At the DFT (r2SCAN) level, silver thioarsenate in Pmn2₁ shows a cell parameter a of 7.826 Å, a b lattice parameter of 6.977 Å and a cell length c of 6.626 Å. When it is measured, a = 7.801, b = 6.973, c = 6.567 Å (diffraction, on the paper's own axes).
According to r²SCAN+rVV10, Cr1 I1 Se1 in Pmmn has a cell parameter a of 3.779 Å, a b lattice parameter of 4.994 Å, a cell length c of 8.717 Å, a mass density of 5.206 g/cm3, an average distance from each atom to its closest neighbor of 2.593 Å and a mean interlayer spacing ⟨d⟩ of 8.717 Å.
At the DFT (r2SCAN) level, substitutional N on the S site in C1 Hf2 S1 in R3m (25% N doping) shows a cell parameter a of 3.336 Å, a cell length c of 17.73 Å, a mean distance between the dopant and its 6 nearest neighbours of 2.494 Å and a change in cell volume per atom of -4.080 %.
At the r²SCAN+D3(BJ) level, substitutional Bi on the Se site (next to 3 Ta) in Mo1 S3 Se1 Ta1 in P3m1 (1/6 substitution) shows a cell parameter a of 3.254 Å, a cell length c of 25.43 Å, a mean distance between the dopant and its 3 nearest neighbours of 3.044 Å and a change in cell volume per atom of 0.590 %.
At the DFT (r2SCAN) level, Te substituting for Si in Mg2SiO4 in Fd-3m (1 in 8) shows a cell parameter a of 8.156 Å, a mean distance between the dopant and its 4 nearest neighbours of 2.028 Å and a change in cell volume per atom of 3.554 %.
According to DFT (r2SCAN), substitutional Ru on the Cu site in chalcopyrite copper aluminum diselenide (1/8 substitution) has a cell parameter a of 5.618 Å, a cell length c of 11.07 Å, a mean distance between the dopant and its 4 nearest neighbours of 2.517 Å and a change in cell volume per atom of 1.037 %.
At the DFT (r2SCAN) level, As4 In8 P3 Sb1 in R3m shows a cell parameter a of 4.303 Å and a cell length c of 84.52 Å.
According to DFT (r2SCAN), substitutional W on the Cu site (4-fold site) in paramelaconite (Cu₄O₃) (1/16 substitution) has a cell parameter a of 5.902 Å, a cell length c of 9.913 Å, a mean distance between the dopant and its 4 nearest neighbours of 1.926 Å and a change in cell volume per atom of 3.848 %.
According to DFT (r2SCAN), Cd3 Hg4 Te8 Zn1 in Pm has a cell parameter a of 7.971 Å, a b lattice parameter of 4.606 Å and a cell length c of 15.26 Å.
At the DFT (PBEsol) level, substitutional Pb on the Bi site in cesium nonachlorodibismuthate in P321 (1/4 substitution) shows a cell parameter a of 7.581 Å, a cell length c of 9.388 Å, a mean distance between the dopant and its 6 nearest neighbours of 2.699 Å and a change in cell volume per atom of -1.190 %.
At the DFT (r2SCAN) level, CaPd2GaGe in P4/nmm shows a cell parameter a of 4.177 Å and a cell length c of 10.70 Å.
At the DFT (r2SCAN) level, substitutional Ag on the In site in Al1 In1 La1 in P31m (1/9 substitution) shows a cell parameter a of 7.663 Å, a cell length c of 4.592 Å, a mean distance between the dopant and its 4 nearest neighbours of 2.872 Å and a change in cell volume per atom of -0.837 %.
According to DFT (r2SCAN), substitutional In on the Bi site (next to 1 Bi, 6 Ca and 1 Zn) in Bi3 Ca2 Zn2 in P1̄ (1/12 substitution) has a cell parameter a of 4.527 Å, a b lattice parameter of 8.783 Å, a cell length c of 10.56 Å, a mean distance between the dopant and its 8 nearest neighbours of 3.250 Å and a change in cell volume per atom of -0.147 %.
According to DFT (r2SCAN), substitutional Au on the Mg site in In1 Mg2 N4 Sb1 in Pmn2₁ (1/8 substitution) has a cell parameter a of 6.841 Å, a b lattice parameter of 5.969 Å, a cell length c of 5.540 Å, a mean distance between the dopant and its 4 nearest neighbours of 2.302 Å and a change in cell volume per atom of 1.514 %.
At the DFT (r2SCAN) level, InGa3P3As in Cm shows a cell parameter a of 7.940 Å, a b lattice parameter of 15.87 Å and a cell length c of 5.623 Å.
According to DFT (r2SCAN), Ge1 Mn3 in R3̄m has a cell parameter a of 5.347 Å, a cell length c of 6.551 Å, a mass density of 7.291 g/cm3, an average distance from each atom to its closest neighbor of 2.674 Å and a mean separation ⟨d⟩ between germanium and its 12 closest neighbors of 2.674 Å.